orthorhombic InLi2F3 (#71), at 4.5 GPa; WC; computed bandgap: 0.00 eV
orthorhombic ZrPtGe2 (#31), +3.6% biaxial strain in the (010) plane, other dimensions held; PBEsol; computed bandgap: 0.00 eV
rhombohedral ordered GaSe0.5S0.5 (#160); GW (G₀W₀@PBE); computed bandgap: 2.11 eV
WMo3N4 (P-3m1), -1.5% uniaxial strain along [0001]; r2SCAN; computed bandgap: 0.00 eV
monoclinic Rb6ClBr5 (#12), +1% biaxial strain in the (100) plane, other dimensions held; HSE06@PBE; computed bandgap: 5.20 eV
WTe2 (tungsten(IV) telluride), 2D form, -1.6% uniaxial strain in its plane, at right angles to a shortest lattice vector; HSE06@PBE (remark: doubtful: the step to a band edge, which was taken from another method's bands, may not hold here); computed bandgap: 1.70 eV
rhombohedral ordered Mg0.2Cd0.2Zn0.6S (#160); RPBE; computed bandgap: 2.12 eV
orthorhombic ordered Cs0.5Rb0.5AlBr0.5Cl2.5 (#44); HSE06@PBE; computed bandgap: 2.31 eV
trigonal LaScO3 (lanthanum scandium oxide) (#156), on the lattice of LaYO3; GW (G₀W₀@PBE); computed bandgap: 5.03 eV [measured: unstrained LaScO3 (Pnma): band gap = 6.0 eV (onset of optical conductivity)]
corundum-type gallium sesquioxide; PBEsol; computed bandgap: 2.71 eV [measured: band gap = 5.1 eV (α, corundum)]
monoclinic Ta2Nb4AsP5 (#8), -1% uniaxial strain along [010]; PBEsol; computed bandgap: 0.00 eV
trigonal TiSnS4 (#156), at 1 GPa; HSE06; computed bandgap: 1.04 eV
GeSi2O6 (C2), +1% biaxial strain in the (010) plane; HSE06@PBE; computed bandgap: 6.25 eV
Ni2AuSn (P4/mmm), +3.6% biaxial strain in the (001) plane; r2SCAN; computed bandgap: 0.00 eV
orthorhombic NiCdPb8 (#21); PBEsol; computed bandgap: 0.00 eV
LaSc (P4/mmm), +2% biaxial strain in the (001) plane; LDA; computed bandgap: 0.00 eV
tetragonal WRu (#123); PBE; computed bandgap: 0.00 eV [measured: WRu (phase not stated): band gap = 0 eV (a metal, no gap)]
Heusler TiNi2Ga (Fm-3m), on the lattice of TiNi2Al; rev-vdW-DF2; computed bandgap: 0.00 eV
γ-tin difluoride; LDA; computed bandgap: 3.22 eV
tetragonal MnFeAs (#129), +0.5% biaxial strain in the (001) plane; PBEsol; computed bandgap: 0.00 eV
monoclinic YSc2Ga3N6 (#8); LDA; computed bandgap: 1.37 eV
cubic antiperovskite Na3OCl; GW (G₀W₀@PBE); computed bandgap: 3.67 eV
rhombohedral NaAgClBr (#160), -0.75% biaxial strain in the (0001) plane; HSE06@PBE; computed bandgap: 3.62 eV
orthorhombic RuB4 (ruthenium tetraboride) (#58), -2.4% uniaxial strain along [100]; PBEsol; computed bandgap: 0.00 eV
orthorhombic Ni3Cu3Sn2 (#25), +3.6% uniaxial strain along [001]; PBEsol; computed bandgap: 0.00 eV
orthorhombic ZrSi2O6 (#21), -3% uniaxial strain along [010]; HSE06@PBE; computed bandgap: 6.76 eV
Bi2O3 (Fd-3m), +1% biaxial strain in the (111) plane, other dimensions held; r2SCAN+D3(BJ); computed bandgap: 3.00 eV [measured: unstrained Bi2O3 (α, monoclinic, P21/c): band gap = 2.8 eV]
trigonal TaMoN (#156); TPSS; computed bandgap: 0.00 eV
2H delafossite copper aluminum dioxide; PBE; computed bandgap: 1.80 eV
wurtzite Si0.5Ge0.5 (#186); optB88-vdW; computed bandgap: 0.47 eV [measured: Si0.5Ge0.5 (alloy, amorphous): optical gap = 1.45 eV (film, hydrogenated a-Si,Ge:H, about 50 at.% Ge, glow discharge, Tauc plot)]
rhombohedral ordered In0.5Ga0.5AlO3 (#146), +2% uniaxial strain along [0001]; RPBE; computed bandgap: 2.79 eV
rhombohedral ordered In0.5Al0.5As0.5Sb0.5 (#160), -1% uniaxial strain along [0001]; PBEsol; computed bandgap: 0.00 eV